Calculated properties

At the hybrid DFT (HSE06) level, Li2Mn3O7 in No. 2 shows a calculated smallest direct gap of 3.56 eV. According to hybrid DFT (HSE06), Bi2SeS2 in No. 166 has a calculated smallest direct gap of 1.22 eV and a bandgap calculated with spin–orbit coupling (SOC) of 0.47 eV. According to hybrid DFT (HSE06), stannite-type Cu2CdSiTe4 has a calculated smallest direct gap of 1.33 eV. According to hybrid DFT (HSE06), defect chalcopyrite zinc gallium telluride has a calculated smallest direct gap of 1.94 eV and a bandgap calculated with spin–orbit coupling (SOC) of 1.57 eV. In experiments on it, the band gap is 1.35 eV (defect chalcopyrite, 298 K, structure uncertain). According to hybrid DFT (HSE06), PbMgGa2N4 in No. 121 has a calculated smallest direct gap of 1.59 eV. According to hybrid DFT (HSE06), Na4TeO5 in No. 2 has a calculated smallest direct gap of 4.16 eV. According to hybrid DFT (HSE06), thortveitite-type yttrium disilicate has a calculated smallest direct gap of 6.60 eV. According to hybrid DFT (HSE06), Li2MgBr4 in No. 65 has a calculated smallest direct gap of 5.84 eV and a bandgap calculated with spin–orbit coupling (SOC) of 5.66 eV. According to hybrid DFT (HSE06), anorpiment (arsenic trisulfide) in No. 2 has a calculated smallest direct gap of 2.89 eV. When As2S3 (phase not stated) is measured, the smallest direct gap is 2.9 eV (single crystal, 10 K, strong direct-transition edge, optical absorption). At the hybrid DFT (HSE06) level, scheelite-type zirconium silicate shows a calculated smallest direct gap of 6.08 eV and a bandgap calculated with spin–orbit coupling (SOC) of 5.97 eV. In the lab, ZrSiO4 (phase not stated) shows a band gap of 6.5 eV. At the hybrid DFT (HSE06) level, dehydrated hemimorphite (Zn4Si2O7(OH)2) shows a calculated smallest direct gap of 5.25 eV. At the hybrid DFT (HSE06) level, Ba2ZnAs2 in Ibam shows a calculated smallest direct gap of 1.36 eV and a bandgap calculated with spin–orbit coupling (SOC) of 1.14 eV. At the DFT (r2SCAN) level, Ag2CuAsS4 in No. 121 shows a calculated smallest direct gap of 0.32 eV. According to hybrid DFT (HSE06), β-lithium orthotantalate has a calculated smallest direct gap of 6.31 eV and a bandgap calculated with spin–orbit coupling (SOC) of 6.21 eV. Experiment gives it a smallest direct gap of 4.85 eV (diffuse reflectance). According to r²SCAN0, larnite (dicalcium silicate) has a calculated smallest direct gap of 7.93 eV, a D_calc of 3.37 g/cm³ and a decomposition energy ΔEd (compound minus competing phases) of 16 meV/atom. When it is measured, the density is 3.28 g/cm³ (monoclinic (belite)). At the hybrid DFT (HSE06) level, CsLiZnO2 in No. 15 shows a calculated smallest direct gap of 4.35 eV and a bandgap calculated with spin–orbit coupling (SOC) of 4.35 eV.